At the HSE06@PBE level, Y<sub>2</sub>BiNbO<sub>7</sub> (No. 74) shows a calculated E<sub>gap</sub> of 3.19 eV. According to DFT-PBEsol, GeSiO<sub>4</sub>(001) (No. 14) (9.4 Å film) has a surface energy per unit area of 1.81 J m⁻². At the DFT (r2SCAN) level, a neutral Hf antisite on the Si site (Hf<sub>Si</sub>) (site 2 of 2) in HfZrSi<sub>2</sub>O<sub>8</sub> (No. 119) (36-atom cell, from the pure elements) (remark: doubtful: it includes the strain energy of another functional's geometry) shows a defect formation energy of 1.10 eV. At the HSE06@PBE level, a (110) slab of hafnium orthosilicate (HfSiO<sub>4</sub>) (No. 216) (8.7 Å film) shows a calculated minimum direct band gap of 2.532 eV. At the DFT-PBEsol level, ZrTa<sub>2</sub>C<sub>3</sub>(10-10) (No. 164) (11.0 Å film) shows a density of states within about 0.2 eV of the Fermi energy of 0.286 states/eV per atom. At the DFT-PBEsol level, titania (TiO<sub>2</sub>) (No. 180) shows an average volume per atom of 19.8 Å^3/atom. As measured, TiO2 (P42/mnm) has a volume of 10.38 Å³/atom (diffraction). According to PET-MAD-S 1.6 (machine-learned potential), Pb<sub>2</sub>SnS<sub>2</sub>Te (No. 156) has a single-crystal elastic constant C44 of 38.26 GPa, a Poisson's ratio from the Hill-averaged bulk and shear moduli of 0.292, a speed of sound (longitudinal, polycrystalline) of 3.400 km s⁻¹, a shear sound speed (polycrystalline) of 1.844 km s⁻¹ and a Debye temperature from elastic constants of 200.2 K. According to DFT (r2SCAN), rock-salt silver(I) chloride(001) (No. 225) (14.0 Å film) (remark: doubtful: it includes the strain energy of another functional's geometry) has a surface energy per unit area of 0.25 J m⁻². At the PET-OMAD-S (machine-learned potential) level, Pb2Si4C5Ge (Cm) shows a Voigt–Reuss–Hill shear modulus of 29.05 GPa, a Young's modulus E in the Hill approximation of 75.22 GPa, a frequency of the highest optical mode at Γ in the computed cell of 979.5 cm^-1, a Poisson's ratio from the Hill-averaged bulk and shear moduli of 0.295, a speed of sound (longitudinal, polycrystalline) of 4.365 km s⁻¹ and a shear sound speed (polycrystalline) of 2.356 km s⁻¹. At the SevenNet-0+D3(BJ) (machine-learned potential) level, the (010) surface of HfZrO4 (P21/m) (5.4 Å film) shows a surface energy per unit area of 1.77 J m⁻². According to DFT (r2SCAN), Hg<sub>2</sub>MgSTe<sub>2</sub>(100) (No. 44) (8.9 Å film) has an ionization potential (IP) of 5.49 eV. According to DFT-PBE, AuCd-type MoPt(001) (19.7 Å film) (remark: doubtful: it includes the strain energy of another functional's geometry) has a surface energy per unit area of 2.14 J m⁻².